Simulation summary

[HSE06] ordered Hf0.5Ti0.5S2 in No. 164, +1% biaxial strain in the (0001) plane: calculated band-gap energy = 0.84 eV
[PET-OMat-S+D3(BJ) (machine-learned potential)] TiSnS2Se2 in P3m1: atomic volume = 22.0 Å^3/atom
[r2SCAN] CsCl-type CoSi in Pm-3m: enthalpy of formation = -0.35 eV atom⁻¹; vs experiment: CoSi (FeSi type, P213): formation enthalpy -24 kcal/mol
[rev-vdW-DF2] tetragonal ZrO2, -1% biaxial strain in the (001) plane (remark: doubtful: the cell isn't fully relaxed): atomic volume = 11.3 Å^3/atom; vs experiment: unstrained ZrO2 (P42/nmc): volume 11.16 Å³/atom (diffraction)
[PBEsol] Ge1 O8 Si2 Sn1 in No. 71, at 6 GPa: largest O–ligand distance in the first coordination shell = 1.992 angstrom, relative volume variation = -2.297 %
[LDA] C1 N3 Ti4 in No. 221, at 7.5 GPa: electronic DOS in a window of about ±0.2 eV centered on the Fermi energy = 0.350 states/eV per atom
[LDA] tin oxide (SnO), isolated sheet: conduction band minimum below the vacuum level = 2.53 eV
[PBEsol] yttrium iron cobalt boride (Y2FeCo3B4) in No. 21, +2.4% uniaxial strain along [001]: atomic volume = 11.7 Å^3/atom
[PBEsol] Ge1 Si3 Ti3 Zr1 in No. 6, -4.5% biaxial strain in the (001) plane, other dimensions held: average nearest-neighbor distance = 2.416 angstrom, d_min(Zr–first shell) = 2.517 angstrom, largest Zr–ligand distance in the first coordination shell = 2.843 angstrom
[PBE+D3(BJ)] Mo4S3Se4Te in Pm, -0.5% uniaxial strain along [010]: largest Se–ligand distance in the first coordination shell = 2.537 angstrom, avg. transverse strain εT = 0.093 %
[PBEsol] ordered In0.2Ga0.8As in No. 119, -2% biaxial strain in the (110) plane: a-axis length = 4.059 angstrom, lattice constant c = 28.22 angstrom, theoretical density = 5.494 g cm⁻³, average nearest-neighbor distance = 2.458 angstrom, d_min(In–first shell) = 2.581 angstrom, largest In–ligand distance in the first coordination shell = 2.581 angstrom
[r2SCAN] ordered Hf0.25Zr0.75S2 in No. 121: calculated Eg (direct) = 1.343 eV
[PBE0] ordered Si0.5Ge0.5 in No. 186, -1.5% biaxial strain in the (0001) plane: calculated Eg (direct) = 1.853 eV
[r2SCAN] PbSiC2 in P3m1: enthalpy of formation = 0.77 eV atom⁻¹
[rev-vdW-DF2] cesium potassium tin chloride (CsKSnCl6) in No. 216, -2.4% uniaxial strain along [001]: atomic volume = 29.5 Å^3/atom
[PBE+D3(BJ)] As2 I2 Mo1 Ta1 in No. 8, -1% uniaxial strain along [010]: atomic volume = 22.2 Å^3/atom